mTASK gives Zr2As (I4/mmm) (-2% uniaxial strain along [001]) an electronic density of states near the Fermi level (within about 0.2 eV) of 0.518 states/eV per atom.
r²SCAN+rVV10 gives trigonal MoTi2SiC4 (P3m1) an electronic density of states near the Fermi level (within about 0.2 eV) of 0.316 states/eV per atom.
HSE06 predicts that PdSbAs (Pmn21) has an electronic density of states near the Fermi level (within about 0.2 eV) of 0.290 states/eV per atom.
WC gives LaAg5 (P6/mmm) an electronic density of states near the Fermi level (within about 0.2 eV) of 0.631 states/eV per atom.
r²SCAN gives orthorhombic Sn2Pb2CGe3 (Pmm2) an electronic density of states near the Fermi level (within about 0.2 eV) of 0.169 states/eV per atom.
LDA gives cubic Mn2CoIn (F-43m) (-1.5% (111) biaxial strain) (remark: not the ground state) an electronic density of states near the Fermi level (within about 0.2 eV) of 0.949 states/eV per atom, a mean Fermi velocity ⟨vF⟩ of 2.495 10⁵ m/s, a spin polarization P close to the Fermi level of -41.21 % and a highest spin moment of any atom of 3.223 Bohr magnetons.
PBEsol predicts that BaReN3 (Cmcm) has an electronic density of states near the Fermi level (within about 0.2 eV) of 0.311 states/eV per atom, a Hill shear modulus of 38.45 GPa, a Young's modulus E in the Hill approximation of 101.3 GPa, a Poisson's ratio (Voigt–Reuss–Hill average) of 0.318, a longitudinal sound speed in the polycrystalline material of 4.332 km/s and a transverse sound velocity vt of the polycrystalline aggregate of 2.239 km/s.
LDA gives orthorhombic PdAuNiIn (Pmmm) an electronic density of states near the Fermi level (within about 0.2 eV) of 0.269 states/eV per atom and a mean Fermi velocity ⟨vF⟩ of 4.169 10⁵ m/s.
SG4 predicts that Sc2AgGa (P4/mmm) has an electronic density of states near the Fermi level (within about 0.2 eV) of 0.927 states/eV per atom, a Hill shear modulus of 39.64 GPa, a Young's modulus E in the Hill approximation of 103.6 GPa, an elastic constant C11 of 162.4 GPa, an elastic constant C12 of 30.11 GPa and an elastic constant C13 of 75.81 GPa.
LDA gives orthorhombic Ta2AlCo5 (C222) (+1.2% strain applied along the [100] axis) an electronic density of states near the Fermi level (within about 0.2 eV) of 1.026 states/eV per atom, a spin polarization P close to the Fermi level of -21.67 % and a highest spin moment of any atom of 0.815 Bohr magnetons.
PBEsol predicts that Mg2GaSi (Amm2) has an electronic density of states near the Fermi level (within about 0.2 eV) of 0.230 states/eV per atom, a mean Fermi velocity ⟨vF⟩ of 8.178 10⁵ m/s, a Hill shear modulus of 29.23 GPa, a Young's modulus E in the Hill approximation of 75.45 GPa, a Poisson's ratio (Voigt–Reuss–Hill average) of 0.290 and a longitudinal sound speed in the polycrystalline material of 5.571 km/s.
HSE06 predicts that tetragonal TiVCu2Ge4 (P4mm) has an electronic density of states near the Fermi level (within about 0.2 eV) of 0.178 states/eV per atom.
HSE06 predicts that orthorhombic TiRh5 (Cmmm) (+2% strain applied along the [001] axis) has an electronic density of states near the Fermi level (within about 0.2 eV) of 0.658 states/eV per atom, an E_strain of 4.952 meV atom⁻¹ and an axial stress under uniaxial loading (tensile positive) of 5.786 GPa.
BEEF-vdW gives rhombohedral CaPd2Sb (R-3m) an electronic density of states near the Fermi level (within about 0.2 eV) of 0.480 states/eV per atom and a mean Fermi velocity ⟨vF⟩ of 5.679 10⁵ m/s.
LDA+SOC gives fct CoPt (-1% strain applied along the [001] axis) an electronic density of states near the Fermi level (within about 0.2 eV) of 1.272 states/eV per atom, a highest spin moment of any atom of 1.719 Bohr magnetons and a largest magnitude of the atomic orbital moment μL of 0.086 Bohr magnetons. Measurements on CoPt (P4/mmm) find an ordered moment of 1.7 μB (for Co, on a powder).
r²SCAN+rVV10 predicts that Ta2MnFeRu4 (I4/mmm) has an electronic density of states near the Fermi level (within about 0.2 eV) of 0.498 states/eV per atom, a spin polarization P close to the Fermi level of 49.25 % and a highest spin moment of any atom of 3.769 Bohr magnetons.
rVV10 gives SnWS2Te2 (P3m1) (remark: doubtful) an electronic density of states near the Fermi level (within about 0.2 eV) of 0.548 states/eV per atom.
HSE06 predicts that trigonal AlGeSb (P-3m1) has an electronic density of states near the Fermi level (within about 0.2 eV) of 0.057 states/eV per atom, a Hill shear modulus of 34.76 GPa, a Young's modulus E in the Hill approximation of 86.45 GPa, an elastic constant C11 of 104.2 GPa, an elastic constant C12 of 30.82 GPa and an elastic constant C13 of 28.54 GPa.
WC predicts that CsCl-type RhIn has an electronic density of states near the Fermi level (within about 0.2 eV) of 0.630 states/eV per atom and a mean Fermi velocity ⟨vF⟩ of 3.940 10⁵ m/s.
HSE06 gives WC-type ruthenium monoboride (+2% (10-10) biaxial strain) an electronic density of states near the Fermi level (within about 0.2 eV) of 0.207 states/eV per atom, a mean Fermi velocity ⟨vF⟩ of 8.543 10⁵ m/s, an E_strain of 17.73 meV atom⁻¹ and an average in-plane stress (σxx + σyy)/2 (tensile > 0) of 14.04 GPa.
rSCAN predicts that hexagonal ZnAl2B6 (P6/mmm) has an electronic density of states near the Fermi level (within about 0.2 eV) of 0.090 states/eV per atom.
HSE06 predicts that tetragonal ZrZnGe2 (P4/nmm) (remark: doubtful) has an electronic density of states near the Fermi level (within about 0.2 eV) of 0.183 states/eV per atom.
rMS-RPBEl gives orthorhombic NbAuLi (Cmme) an electronic density of states near the Fermi level (within about 0.2 eV) of 0.468 states/eV per atom.
LAK predicts that Ca2Ni3P4 (P-4m2) has an electronic density of states near the Fermi level (within about 0.2 eV) of 0.449 states/eV per atom.
vdW-DF-cx predicts that cubic TaOs3 (Pm-3m) has an electronic density of states near the Fermi level (within about 0.2 eV) of 1.004 states/eV per atom and a mean Fermi velocity ⟨vF⟩ of 4.913 10⁵ m/s.
LDA predicts that CaZnGa2 (R-3m) has an electronic density of states near the Fermi level (within about 0.2 eV) of 0.320 states/eV per atom and a mean Fermi velocity ⟨vF⟩ of 8.079 10⁵ m/s.
r²SCAN+rVV10 predicts that 1T-silicon ditelluride (P-3m1) ((0001) plane strained biaxially by +2.4%, remaining dimensions unchanged) has an electronic density of states near the Fermi level (within about 0.2 eV) of 0.451 states/eV per atom, a mean Fermi velocity ⟨vF⟩ of 4.182 10⁵ m/s, an E_strain of 13.52 meV atom⁻¹ and an average in-plane stress (σxx + σyy)/2 (tensile > 0) of 3.026 GPa.
HSE06 gives CoGe (Pnma) (-1% biaxial strain in the (010) plane) an electronic density of states near the Fermi level (within about 0.2 eV) of 0.406 states/eV per atom, an E_strain of 2.387 meV atom⁻¹ and an average in-plane stress (σxx + σyy)/2 (tensile > 0) of -2.758 GPa.
PBEsol+D3(BJ)+SOC predicts that cubic Si4GeC3 (P-43m) (+0.8% (001) biaxial strain) has an electronic density of states near the Fermi level (within about 0.2 eV) of 0.131 states/eV per atom.
HSE06 predicts that hexagonal Ti3Ir2CoAl3 (P-62m) has an electronic density of states near the Fermi level (within about 0.2 eV) of 0.348 states/eV per atom, a spin polarization P close to the Fermi level of 14.19 % and a highest spin moment of any atom of 1.081 Bohr magnetons.
mBEEF gives trigonal HfNbSi2C4 (P3m1) (-1.5% (0001) biaxial strain) an electronic density of states near the Fermi level (within about 0.2 eV) of 0.363 states/eV per atom, an E_strain of 6.800 meV atom⁻¹ and an average in-plane stress (σxx + σyy)/2 (tensile > 0) of -5.774 GPa.
WC gives SrIn4Bi2 (C2/m) (on the lattice of BaIn4Bi2) an electronic density of states near the Fermi level (within about 0.2 eV) of 0.550 states/eV per atom.